When γ-CuI (F-43m) is calculated with B3LYP, the ε$_{∞}$ is 4.80. In experiments on CuI (F-43m), the electronic permittivity is 5.5 (zincblende). We ran r2SCAN-L on rhombohedral CdCl$_{2}$ (R$\bar{3}$m) and found that its a is 3.863 Å and its c lattice constant is 17.937 Å. Experiment gives it a = 3.854 Å (CdCl2 type). When tetragonal Cr$_{5}$B$_{3}$ (I4/mcm) is calculated with LDA, the E$_{form}$ is -0.5 eV/atom. Experimentally, it has a formation enthalpy of -248.9 kJ/mol (tetragonal, 298 K). When Heusler Rh$_{2}$CuSn (Fm$\bar{3}$m) is calculated with BEEF-vdW, the E$_{form}$ is -0.4 eV/atom. We ran rev-vdW-DF2 on hexagonal P$_{4}$O$_{10}$ and found that its mean atomic volume is 14 A^3/atom. In experiments on P4O10 (R3c), the volume is 14.59 Å³/atom (diffraction). We ran vdW-DF-cx on filled skutterudite PrFe$_{4}$P$_{12}$ and found that its E$_{form}$ is -0.7 eV/atom. We ran HSE06 on CrAs (Pnma) and found that its bulk modulus B$_{0}$ is 101 GPa. When monoclinic Na$_{2}$Zn$_{3}$(SeO$_{3}$)$_{4}$ (C2/c) is calculated with PBE, the mean atomic volume is 15 A^3/atom. When it is measured, the volume is 14.16 Å³/atom (293 K, diffraction). We ran PBEsol on cubic LaIn$_{3}$ (Pm$\bar{3}$m) and found that its longitudinal sound speed is 3.62 km s⁻¹, its transverse elastic wave velocity is 2.03 km s⁻¹ and its Debye temperature θ$_{D}$ is 227 K. When it is measured, the Debye temperature is 168.5 K (calorimetric, from lattice specific heat above 20 K). When α-MgH$_{2}$ (with r2SCAN cell and atomic positions) is calculated with HSE06, the theoretical energy gap is 4.8 eV. When rhombohedral Zn$_{2}$In$_{2}$S$_{5}$ (R3m) is calculated with r2SCANh, the theoretical energy gap is 0.8 eV. As measured, Zn2In2S5 (R3m) has a band gap of 2.7 eV (IIIa, 300 K, direct, E perpendicular to c, absorption). When monoclinic K$_{2}$EuGeSe$_{5}$ (P2$_{1}$/c) is calculated with r2SCAN+D3, the mean atomic volume is 28 A^3/atom. Experiment gives K2EuGeSe5 (P21/c) a volume of 29.22 Å³/atom (167 K, diffraction).